Crystal, Space group, Case, experiment, Theory, Remark, Result
MoNBr, P-6m2, -, -, rVV10, -, DOS within ~0.2 eV of EF 0.876 states/eV per atom
ordered W₀.₅Mo₀.₅PI, P6̄m2, -, -, rev-vdW-DF2, -, DOS within ~0.2 eV of EF 0.672 states/eV per atom
K₅NBr₂, P4/mmm, under an applied pressure of 1 GPa, -, PBE, doubtful, DOS within ~0.2 eV of EF 0.157 states/eV per atom
C49 titanium digermanide, -, -, -, r2SCAN, -, DOS within ~0.2 eV of EF 0.278 states/eV per atom; E − E(Fddd) -10.44 meV/atom
CoAg, P6̄m2, -, -, LDA, -, DOS within ~0.2 eV of EF 1.356 states/eV per atom; mean carrier speed at the Fermi energy 2.655 10⁵ m/s; spin polarisation of the electronic states near the Fermi level -76.28 %; maximum site-projected spin moment 1.602 μB
RuRhAl₂, P4/mmm, [110] axis strained uniaxially by -2%, -, PW91, -, DOS within ~0.2 eV of EF 0.418 states/eV per atom; mean carrier speed at the Fermi energy 5.393 10⁵ m/s
WSnO₄, P4/mmm, -, -, PBE, -, DOS within ~0.2 eV of EF 0.651 states/eV per atom; modulus of rigidity (Hill average) 104.2 GPa; VRH Young's modulus 269.5 GPa; Poisson's ratio νH in the Hill approximation 0.293; polycrystalline longitudinal elastic wave velocity vl 6.165 km/s; aggregate shear-wave velocity VS 3.335 km/s
VAlO₃, R3̄, -4.5% equibiaxial strain in (0001), -, PBEsol, -, DOS within ~0.2 eV of EF 0.334 states/eV per atom; spin polarisation of the electronic states near the Fermi level -90.70 %; maximum site-projected spin moment 0.692 μB; energy relative to the unstrained structure 32.96 meV/atom; average in-plane stress (tensile positive) -14.30 GPa
CuGa2GeN4, P-6m2, -, -, PBEsol, -, DOS within ~0.2 eV of EF 0.144 states/eV per atom
ordered NiSi₀.₂₅Ge₀.₇₅, Pm, -, -, PBE, -, DOS within ~0.2 eV of EF 0.296 states/eV per atom
rock-salt zirconium(III) nitride, Fm3̄m, -, -, rev-vdW-DF2, -, DOS within ~0.2 eV of EF 0.335 states/eV per atom; mean carrier speed at the Fermi energy 10.16 10⁵ m/s
6R-calcium disilicide, -, -, -, LAK, -, DOS within ~0.2 eV of EF 0.127 states/eV per atom
Fe₂Co₂Mn, I4mm, -, -, rSCAN, -, DOS within ~0.2 eV of EF 1.423 states/eV per atom
ordered Si₀.₅Ge₀.₂₅Sn₀.₂₅, R3m, -, -, PBE, -, DOS within ~0.2 eV of EF 0.062 states/eV per atom
SrZn₂Ge₂, I4/mmm, [100] axis strained uniaxially by +1%, -, PBEsol, -, DOS within ~0.2 eV of EF 0.227 states/eV per atom; energy relative to the unstrained structure 0.534 meV/atom; uniaxial stress (tension positive) 0.866 GPa
Li₃Ti₂Zn₃, P4mm, cell parameters taken from Li₃Mn₂Zn₃, -, LDA, -, DOS within ~0.2 eV of EF 1.051 states/eV per atom; maximum site-projected spin moment 0.001 μB
HfTiV2Si4, Pm, -, -, LAK, -, DOS within ~0.2 eV of EF 0.540 states/eV per atom
Fe₆PtNi, P4/mmm, -2% equibiaxial strain in (001), -, PBEsol, -, DOS within ~0.2 eV of EF 1.024 states/eV per atom; spin polarisation of the electronic states near the Fermi level -52.91 %; maximum site-projected spin moment 2.636 μB
BaSrV2S6, P-6m2, -, -, PBE, -, DOS within ~0.2 eV of EF 0.695 states/eV per atom; spin polarisation of the electronic states near the Fermi level 79.93 %; maximum site-projected spin moment 0.860 μB
rock-salt tantalum(IV) carbide, -, under an applied pressure of 2.5 GPa, TaC (Fm-3m) at ambient pressure: plasma energy = 7.9 eV (fit to optical phase data), PBEsol, -, DOS within ~0.2 eV of EF 0.311 states/eV per atom; mean carrier speed at the Fermi energy 9.667 10⁵ m/s; ħω_p (directional average) 8.324 eV; ρ × λ (directional average) 6.942 10⁻¹⁶ Ω m²
TiReS₃Se, P3m1, under an applied pressure of 6 GPa, -, SCAN, -, DOS within ~0.2 eV of EF 0.690 states/eV per atom
LiAg₄Sb₂, R3̄m, -, -, vdW-DF-C09, -, DOS within ~0.2 eV of EF 0.315 states/eV per atom
TiTaCSi, R3m, -, -, r2SCAN, -, DOS within ~0.2 eV of EF 0.554 states/eV per atom; mean carrier speed at the Fermi energy 4.681 10⁵ m/s
gamma-TiCu, P4/nmm, [100] axis strained uniaxially by +1.6%, -, PBE, -, DOS within ~0.2 eV of EF 0.626 states/eV per atom; mean carrier speed at the Fermi energy 3.731 10⁵ m/s; energy relative to the unstrained structure 0.989 meV/atom; uniaxial stress (tension positive) 1.654 GPa